Simulation summary

GGA-PBEsol run on Ti2MoCo6Ni3 (R3m) (remark: without LO-TO splitting) finished: top zone-centre optical mode = 308 1/cm
r²SCAN run on Li4BaAs2 (R-3m) finished: lattice constant a = 4.459 angstrom, lattice parameter c = 25.06 angstrom, density = 3.635 g/cc, mean distance to the closest neighbouring atom = 2.716 angstrom
r²SCAN run on Fe3Sn4 (C2/m), at 1.5 GPa finished: theoretical energy band gap = 0.0 eV
HSE run on SrPt2SbGe (P4/nmm) finished: N(E) within ~0.2 eV of EF = 0.387 states/eV per atom
r²SCAN run on NbIr2Co (Ama2), keeping the WIr2Co lattice finished: B0 = 354 GPa
r2SCAN+D3(BJ) run on C24H28N2O4 (C2/c), at 3 GPa finished: lattice constant a = 24.12 angstrom, unit-cell edge length b = 5.124 angstrom, lattice parameter c = 17.68 angstrom, density = 1.513 g/cc, mean distance to the closest neighbouring atom = 1.144 angstrom, d_min(H–first shell) = 1.026 angstrom; vs observed: C24H28N2O4 (C2/c): a = 25.558, b = 5.754, c = 18.256 Å (single crystal, 173 K, single-crystal X-ray diffraction, on the paper's own axes)
mTASK run on Ag2CuF4 (Cmce) finished: magnetization M = 0.1 μ_B/atom
r²SCAN run on ZrW2C2 (Immm) finished: N(E) within ~0.2 eV of EF = 0.454 states/eV per atom
MACE-MPA-0 (machine-learned potential) run on NbFeBC (P4/nmm) finished: shear modulus (VRH average) = 86.28 GPa, VRH-averaged elastic modulus E = 225.2 GPa, C11 = 288.0 GPa, C12 = 207.9 GPa, C13 = 90.33 GPa, C33 = 382.9 GPa
GGA-PBEsol run on BaYCuTe2Se (Cmc21) finished: hole effective mass (harmonic mean over directions) = 0.331 m0
GGA-PBEsol run on HfTiRuNi (P4mm) finished: theoretical energy band gap = 0.0 eV
GGA-PBEsol run on CsAlTe2 (Immm) finished: hole effective mass (harmonic mean over directions) = 0.690 m0
HSE06+D3(BJ) run on C24H12B2N4S4 (P-1), at 1.5 GPa finished: average volume per atom = 11 Å³/atom; vs observed: C24H12B2N4S4 (P-1) at ambient pressure: volume 12.65 Å³/atom (173 K, diffraction)
GGA-PBEsol run on Ag7AuCd2Sb (Cm), on the lattice of Ag7AuGa2Sb finished: N(E) within ~0.4 eV of EF = 0.262 states/eV per atom
r²SCAN run on Hf4InC2Sb (P-6m2), at 2.5 GPa finished: relative change in volume ΔV/V0 = -1.622 %
GGA-PBEsol run on BiS2 (C2/m) finished: electron band mass = 0.35 m0
HSE run on ordered WSSe0.5Te0.5, 2D slab (remark: doubtful) finished: ionization potential (IP) = 5.8 eV
GGA-PBEsol run on NbMoCdC (P-3m1) finished: C33 = 263.6 GPa, C44 = 86.20 GPa, Poisson's ratio (Voigt–Reuss–Hill average) = 0.267, polycrystalline longitudinal sound velocity = 5.832 km/s, vt (polycrystal) = 3.288 km/s, Debye characteristic temperature from elastic data = 443.2 K
GGA-PBEsol run on MgPb2SnS4 (C2/m) finished: B0 = 61 GPa
DSH run on C2H8N4O3 (P21/c), at 2 GPa finished: theoretical energy band gap = 9.3 eV
LDA run on Al2BN2Sb (P3m1) (remark: doubtful: it includes the strain energy of another functional's geometry) finished: formation energy per atom = -0.8 eV atom⁻¹
GGA-PBEsol run on ordered Si0.5Ge0.4Sn0.1 (Imm2), at 4 GPa finished: average volume per atom = 21 Å³/atom
SG4 run on PbMg5Se4Te2 (P3m1) finished: formation energy per atom = -0.9 eV atom⁻¹
r²SCAN run on CdAsP (C2) finished: avg. NN distance at the As site (4 neighbors) = 2.562 angstrom
HSE run on Fr3KBrCl3 (Amm2) finished: theoretical min. direct gap = 5.281 eV, 50th-percentile optical transition energy = 11.53 eV
HSE run on Sc4CoPd2Zn (R-3m) finished: C33 = 158.3 GPa, C44 = 54.88 GPa, Poisson's ratio (Voigt–Reuss–Hill average) = 0.301, polycrystalline longitudinal sound velocity = 5.280 km/s, vt (polycrystal) = 2.817 km/s, Debye characteristic temperature from elastic data = 361.0 K
B3LYP run on CaGa2Se2Te2 (Cccm), (001) in-plane biaxial strain of +3.6% finished: theoretical energy band gap = 2.1 eV
r²SCAN run on TiNb2Ru4Al (R-3m), -2% biaxial strain in the (0001) plane finished: lattice constant a = 4.280 angstrom, lattice parameter c = 21.93 angstrom, density = 9.520 g/cc, mean distance to the closest neighbouring atom = 2.629 angstrom, d_min(Al–first shell) = 2.634 angstrom, maximum distance from Al to its first-shell neighbors = 2.739 angstrom
r²SCAN run on ordered In0.4Ga0.6P0.8As0.2 (Cm), at 6 GPa finished: average volume per atom = 21 Å³/atom
GGA-PBEsol run on AlIn2N2P (P3m1) finished: formation energy per atom = -0.2 eV atom⁻¹
HSE run on Rb4O8ICl3 (Imm2) finished: theoretical min. direct gap = 3.107 eV
LAK run on L10 NiFe (P4/mmm) (remark: not the ground state; doubtful: it relaxed to a cell whose proportions differ from the given one's by over 8%) finished: average volume per atom = 12 Å³/atom; vs observed: volume 11.49 Å³/atom (diffraction)